First-principles data

| formula | symmetry | system | method | remark | result | measured |
|---|---|---|---|---|---|---|
| ReCoSr$_2$O$_6$ | I4/m | - | PBE+U | - | formation energy -2.47 eV per atom | - |
| GaAlN$_2$ | R-3m | - | PET-OMAD-S+D3(BJ) (machine-learned potential) | - | volume 8.7 Å³ per atom | - |
| ZrHf$_2$O$_6$ | P-3m1 | - | GW (G₀W₀@PBE) | - | theoretical band gap 5.07 eV | - |
| Zn$_4$MgO$_5$ | C2/m | (001) in-plane biaxial strain of -1.5% | r2SCAN | - | electron effective mass 0.25 electron masses | - |
| SnPbI$_6$ | R3 | [11-20] axis strained by -2.4%, remaining dimensions unchanged | PBEsol+D3 | doubtful | electron effective mass 0.90 electron masses | - |
| rock salt zinc sulfide | - | - | PET-OMAD-S (machine-learned potential) | - | volume 15.8 Å³ per atom | ZnS (4-layer polytype, P63mc): volume 19.81 Å³/atom (diffraction) |
| Td-tungsten ditelluride | - | uniaxial strain ∥ [010]: -2% | r²SCAN+D3(BJ) | - | volume 25.8 Å³ per atom | - |
| Sb2Pb2O7 | Fd-3m | +2% uniaxial strain along [110] | SCAN | - | theoretical band gap 0.00 eV | - |
| 4H-germanium | - | (0001) in-plane biaxial strain of -1.5% | PBE | - | energy relative to the unstrained cell 5.223 meV/atom; mean in-plane stress, positive in tension -2.337 GPa | - |
| Al$_3$RhNi$_2$ | P4/mmm | - | PBEsol | - | formation energy -0.79 eV per atom | - |
| Ni$_6$Pd$_3$Fe$_2$Mn | Pmm2 | (001) in-plane biaxial strain of +2.4% | optB88-vdW | - | density of states within about 0.4 eV of the Fermi level 0.879 states/eV per atom; spin polarisation near the Fermi level -45.87 %; largest spin moment on one atom 3.513 μB | - |
| InSc$_2$YN$_4$ | P4mm | - | PET-MAD-S 1.6 (machine-learned potential) | without LO-TO splitting | highest zone-center phonon 608 cm⁻¹ | - |
| ZrTaC$_2$ | R-3m | fixed TaNbC$_2$ cell | PBEsol | - | elastic constant C13 254.0 GPa; elastic constant C33 630.0 GPa; elastic constant C44 294.0 GPa; Poisson's ratio (Hill average) 0.238; longitudinal speed of sound in a polycrystal 7.889 km/s; transverse speed of sound in a polycrystal 4.628 km/s | - |
| Al$_2$Ga$_2$InSb$_5$ | Cm | (010) in-plane biaxial strain of +1.6% | RPBE | doubtful: so small a gap may close between the k-points | theoretical band gap 0.09 eV | - |
| hafnium monosulfide (HfS) | P6$_3$mc | - | PBE | - | formation energy -1.00 eV per atom | - |
| CeSrH$_6$ | R-3m | - | MACE-MPA-0 (machine-learned potential) | - | formation energy -0.52 eV per atom | - |
| SiC | Pmm2 | +2.4% biaxial strain in the (010) plane | r2SCAN | - | longest distance from C to its first shell of neighbours 1.915 Å; strain normal to the (010) plane -1.390 % | - |
| Sr$_2$BaSb$_2$ | Cmc2$_1$ | - | PET-OMat-S (machine-learned potential) | - | volume 41.5 Å³ per atom | - |
| TaScBa$_2$O$_6$ | P4/mmm | - | r2SCAN | - | volume 14.0 Å³ per atom | - |
| titanium monosilicide (TiSi) | Cmmm | uniaxial strain ∥ [001]: -3% | PBEsol | without LO-TO splitting | highest zone-center phonon 385 cm⁻¹ | - |
| Al$_3$In$_2$BN$_6$ | P3m1 | - | HSE06 | - | theoretical band gap 1.09 eV | - |
| MgS | P63mc | started as P63mc | PBE | - | theoretical smallest direct gap 3.483 eV | - |
| TiBa$_3$O$_5$ | I4/mcm | - | LDA | - | formation energy -3.24 eV per atom | - |
| tetragonal lead titanate | P4mm | (110) in-plane biaxial strain of -1% | mBJ | - | hole mass (harmonic mean over directions) 0.566 m_e | - |